Calculated properties

## Hf$_3$S$_5$Se (Cm), +1.5% shear strain between [010] and [100]
PBEsol0 results
computed VBM–CBM gap: 2.24 eV
lab value: unstrained Hf3S5Se (alloy, P-3m1): band gap 1.73 eV (300 K, optical absorption edge)

## ordered W$_{0.5}$Mo$_{0.5}$O$_3$, two-dimensional crystal
hybrid DFT (HSE06) results
computed VBM–CBM gap: 2.77 eV

## UO$_2$Br (Cmcm)
HSE06+D3(BJ) results
computed VBM–CBM gap: 2.39 eV

## Bi$_8$Te$_3$ (R-3m), -2% uniaxial strain along [0001]
HSE06+D3(BJ) results
computed VBM–CBM gap: 0.00 eV

## UCdO4 (Cmmm), +2.4% uniaxial strain along [001], other dimensions held
HISS results
computed VBM–CBM gap: 4.67 eV

## pyrochlore lanthanum stannate, +1.5% uniaxial strain along [110]
GW (G0W0 from r²SCAN) results
computed VBM–CBM gap: 4.54 eV
lab value: unstrained La2Sn2O7 (cubic, Fd-3m): optical gap 3.93 eV (hydrothermal powder, 13 nm crystallites, from absorption edge, UV-vis diffuse reflectance)

## strontium nickelate (SrNiO$_3$) (P6$_3$mc), -2.25% biaxial strain in the (11-20) plane
hybrid DFT (HSE06) results
computed VBM–CBM gap: 3.05 eV

## delafossite InAgO2 (R-3m)
HSE12s results
computed VBM–CBM gap: 1.85 eV
lab value: band gap 1.92 eV (α, delafossite)